DFT results

Ba2ZnS3 (Pnma), biaxial ε_∥ = -0.8%, (001) plane by HSE → length of lattice vector a 11.97 Å, lattice parameter b 4.186 Å, lattice constant c 12.74 Å, crystal density 4.537 g/cc, average distance from each atom to its closest neighbor 2.626 Å, shortest S–neighbor distance in the first coordination shell 2.321 Å [measured: Ba2ZnS3 (Pnma): a = 12.05, b = 4.21, c = 12.65 Å (diffraction, on the paper's own axes); unstrained Ba2ZnS3 (orthorhombic, Pnma): density = 4.52 g/cm³ (calculated from lattice parameters)]